First-principles data

ScBiGa2O6 (space group R3) was studied in BLYP, where its Debye temperature from elastic constants equals 379.8 K.
Within DFT (PBE), Hf4Ti2CN5 (space group P-3m1) (remark: doubtful: it includes the strain energy of another functional's geometry) is found to have a formation energy from the elements of -1.43 eV per atom.
Mo₂ZrTiN₄ (space group Pmm2) (on the lattice of Cr2ZrTiN4) was studied in DFT (PBEsol), where its average distance from each atom to its closest neighbor equals 2.094 Å and its average Mo-site bond length (6 nearest neighbors) equals 2.126 Å.
Within DFT (PBEsol), SnSiO4 (space group P2) (+2% biaxial strain in the (001) plane, other dimensions held) is found to have an E_strained − E_unstrained of 1.206 meV per atom and a mean in-plane stress σ∥ (positive = tensile) of 1.002 GPa.
Within DFT-LDA, Ag₃Cu₂In (space group P6̄m2) (+3% biaxial strain in the (0001) plane) is found to have an electronic DOS in a window of about ±0.2 eV centered on the Fermi energy of 0.292 states/eV per atom.
Within DFT (PBEsol), Y₃LuO₆ (space group R3) is found to have a computed band gap of 4.30 eV.
Within r2SCAN meta-GGA, BaSi₆N₈ (space group Imm2) (+5.4% shear strain between [001] and [010]) is found to have an effective mass of electrons of 1.08 m₀.
Within DFT-LDA, La₂Co₃Cu₃ (space group Pmmm) (+1.2% biaxial strain in the (001) plane) (remark: doubtful) is found to have a perpendicular strain ε⊥ along the (001) normal of -1.321 %.
Within DFT (PBE), SrSc₂TiO₆ (space group R32) is found to have a formation energy from the elements of -3.09 eV per atom.
A sheet of LiScCl4 was studied in HSE06 hybrid DFT, where its computed minimum vertical band gap equals 4.655 eV.
Within PET-MAD-S 1.6 (machine-learned potential), In₅S₅Cl (space group P2₁/m) (+0.75% biaxial strain in the (001) plane) is found to have a mean atomic volume of 24.4 A^3/atom. As measured, unstrained In5S5Cl (P21/m) has a volume of 23.65 Å³/atom (diffraction).
An atomically thin sheet of WMoS₃Se (+1.6% uniaxial strain in its plane, at right angles to a shortest lattice vector, other dimensions held) was studied in GLLB-SC, where its effective mass of electrons equals 0.37 m₀.
Within DFT (PBE), Ni2In-type FeNiGe (+1.6% biaxial strain in the (11-20) plane) is found to have a cell length a of 4.110 Å, a c-axis length of 5.185 Å, a mass density of 8.351 g/cm³, an average distance from each atom to its closest neighbor of 2.428 Å, a minimum distance from Ni to its nearest neighbors of 2.345 Å and a distance from Ni to its farthest first-shell neighbor of 2.721 Å. As measured, unstrained FeNiGe (MnGeNi type, hexagonal, P63/mmc) has a = 4.016, c = 5.082 Å.
Sr₃Ti₂SnO₉ (space group P4/mmm) was studied in SevenNet-l3i5 (machine-learned potential), where its mean atomic volume equals 12.8 A^3/atom.
Within DFT (PBEsol), an atomically thin sheet of ZrSSe (remark: doubtful) is found to have an EA of 5.18 eV.
Within r2SCAN meta-GGA, TiGeO4 (space group F-43m) (on the lattice of SiGeO4) is found to have an average distance from each atom to its closest neighbor of 1.640 Å and an average Ti-site bond length (4 nearest neighbors) of 1.688 Å.
rocksalt CrN was studied in DFT (PBE) (remark: not the ground state), where its bulk modulus B0 equals 200 GPa. Measurements on CrN (Fm-3m) find a bulk modulus of 257 GPa (powder, 300 K, synchrotron X-ray diffraction in a large-volume press).
Ba₃Hf₂SnO₉ (space group P3̄m1) was studied in MACE-MPA-0 (machine-learned potential), where its wavenumber of the lowest-lying optical phonon at the Brillouin zone centre (negative if imaginary) equals 87.64 cm^-1.
Within PET-OMat-S (machine-learned potential), cubic perovskite KMnF3 (space group Pm-3m) (+1% biaxial strain in the (001) plane) is found to have a mean atomic volume of 15.7 A^3/atom. As measured, unstrained KMnF3 (Pm-3m) has a volume of 14.65 Å³/atom (293 K, diffraction).
K5AgS3 (space group P-62m) (on the lattice of K5AgSe3) was studied in DFT-LDA, where its effective mass of electrons equals 0.26 m₀.
Within SevenNet-l3i5 (machine-learned potential), Pb₂ZrHfO₆ (space group P4mm) is found to have a structural energy difference relative to the Cm form of 8.22 meV per atom.
Ta3V (space group P2/m) (+0.8% biaxial strain in the (001) plane) was studied in DFT (PBEsol), where its mean atomic volume equals 16.7 A^3/atom.
cubic Cs3AlF6 (space group Fm-3m) was studied in r2SCAN meta-GGA (remark: without LO-TO splitting), where its highest optical phonon frequency at Γ equals 565 cm^-1.
Within DFT (PBE), AlTaP2Cl2 (space group P2/m) is found to have a mean atomic volume of 19.6 A^3/atom.
Within DFT (PBE), Hf₆Mn₁₆Ge₇ (space group Fm3̄m) is found to have a net spin moment of 0.49 μ_B/atom.
Within DFT (PBEsol), Sn₃C₂Ge (space group P3m1) (-2.4% biaxial strain in the (0001) plane) is found to have a mean in-plane stress σ∥ (positive = tensile) of -2.553 GPa.
Within PBE+D3(BJ), GeSi₄C₇ (space group P6̄) is found to have a mean atomic volume of 12.9 A^3/atom.
wurtzite CdS (space group P63mc) was studied in HSE06@PBE, where its computed minimum vertical band gap equals 2.125 eV. Measurements on CdS (P63mc) find a band gap of 2.42 eV (hexagonal).
Ag₂TaNbO₆ (space group R3) (+2% biaxial strain in the (0001) plane) was studied in DFT (PBE), where its mean atomic volume equals 12.8 A^3/atom.
HfSnO₄ (space group Cmmm) (+1% biaxial strain in the (001) plane) was studied in DFT (PBE), where its E_strained − E_unstrained equals 2.316 meV per atom and its mean in-plane stress σ∥ (positive = tensile) equals 3.160 GPa.
Within r2SCAN meta-GGA, TaCu (space group P4/nmm) is found to have a mean atomic volume of 15.0 A^3/atom.
PtPdCo₂Si₄ (space group Pm) (-2% uniaxial strain along [010]) was studied in DFT (PBE), where its cell length a equals 5.347 Å, its lattice constant b equals 3.348 Å, its c-axis length equals 5.981 Å, its mass density equals 8.245 g/cm³, its average distance from each atom to its closest neighbor equals 2.325 Å and its minimum distance from Pt to its nearest neighbors equals 2.435 Å.